Calculations on CaMgO2 in Pmmn with rigid-ion Morse (force field) yield a volume of 11.6 Å³/atom. With HSE06 hybrid DFT, we obtain for Ba4SbO6 in R-3c, #167 a volume of 18.6 Å³/atom. With SevenNet-l3i5 (machine-learned potential), we obtain for Mg3Y3PtCu2 in P-62m (at 8 GPa) (remark: doubtful: it relaxed to a cell whose proportions differ from the given one's by over 8%) a volume of 19.5 Å³/atom. With rev-vdW-DF2, we obtain for 3R-tantalum disulfide in R3m, #160 (-1% biaxial strain in the (0001) plane) a volume of 19.0 Å³/atom. Measurements on unstrained TaS2 (Fmm2) find a volume of 35.06 Å³/atom (diffraction).